Calculated properties

With vdW-DF-C09, we obtain for rhombohedral Zn₃RhCa₂ [No. 166] a volume per atom of 18.2 Å³ per atom.
With mBEEF, we obtain for rhombohedral ZnBeTe₂ [No. 160] ((0001)-plane biaxial strain: -1.2%) a volume per atom of 25.1 Å³ per atom.
Calculations on Hf4P [Pm-3m] with DFT-HSE06 yield a volume per atom of 22.6 Å³ per atom.
Calculations on tetragonal Au₃Hf₂Mg [No. 123] (under 2.5 GPa) with DFT-PBEsol yield a volume per atom of 17.9 Å³ per atom.
When unstrained NbO (Pm-3m) is measured, the volume is 12.44 Å³/atom (diffraction). Calculations on cubic NbO [No. 221] ([111] axis strained uniaxially by -1%) with OFR2 yield a volume per atom of 12.3 Å³ per atom.
Calculations on trigonal InGaAsSb [No. 156] with DFT-PBEsol yield a volume per atom of 28.4 Å³ per atom.
With MACE-MPA-0 (machine-learned potential), we obtain for cubic Lu₂SrSe₄ [No. 227] a volume per atom of 31.2 Å³ per atom.
Calculations on tetragonal CdAuNi₂ [No. 123] with DFT-HSE06 yield a volume per atom of 14.3 Å³ per atom.